Computed values

Compound; Space group; Case; Functional; Mean atomic volume [Å³ per atom]; experiment
Pd4Ag3Hg; R-3m; -; r²SCAN; 16.3; -
RhPt₂; Immm, no. 71; -; r2SCAN+rVV10; 14.7; -
Sc₇HfV₇O₂₉(CO₃); Cm, no. 8; -; HSE; 11.6; -
K3NaLa4O8; Pmm2; -; r²SCAN; 18.2; -
HfGa2Al; I-4m2; -; r²SCAN; 16.8; -
Sr2ZrTiN4; P4/nmm; -; r²SCAN; 15.7; -
Hf3N4; Pnma; -; r²SCAN; 11.5; Hf3N4 (I-43d): volume 10.75 Å³/atom (diffraction)
Mn4MoN5; R3m; -; r²SCAN; 9.5; -
SnSi₂O₅; P2₁/c, no. 14; -; HSE; 19.8; -
Li₂CaMgAl₂N₄; P1, no. 1; -; r²SCAN; 10.9; -
NaAlSnP₂; R3m, no. 160; -; r2SCAN+rVV10; 23.4; -
La2AcNi6B6C3; I4/mmm; -; r²SCAN; 11.9; -
LiAg₂₄Sr₇F₄₈; Cmm2, no. 35; -; r²SCAN; 16.7; -
ZrTc2; P63/mmc; -; r²SCAN; 17.0; volume 17.01 Å³/atom (diffraction)
Er₃Zn₄Si₄; C2/m, no. 12; -; GGA-PBEsol; 18.0; -
VBe₂C₂; P3̄m1, no. 164; -; r²SCAN; 7.7; -
PdAl₂Se₃; Cc, no. 9; -; r²SCAN; 22.3; -
Ca2Pr6O7Br8; Pmm2; no spin; r2SCAN+rVV10; 21.4; -
WO₃; R3c, no. 161; -; r²SCAN; 13.5; WO3 (P21/c): volume 13.22 Å³/atom (diffraction)
α-PbO2-type GeO2; Pbcn; -; r²SCAN; 9.1; GeO2 (P42/mnm): volume 9.20 Å³/atom (diffraction)
Pb₃BiTe₄; Pm3̄m, no. 221; -; r2SCAN+rVV10; 34.1; -
CuCo₄Pd₂Te₁₂; P3̄1m, no. 162; -; r2SCAN+rVV10; 22.3; -
Cu3Au-type MnNi₃; -; -; r²SCAN; 11.2; volume 11.60 Å³/atom (diffraction)
HfZn; Pm3̄m, no. 221; -; r²SCAN; 17.6; -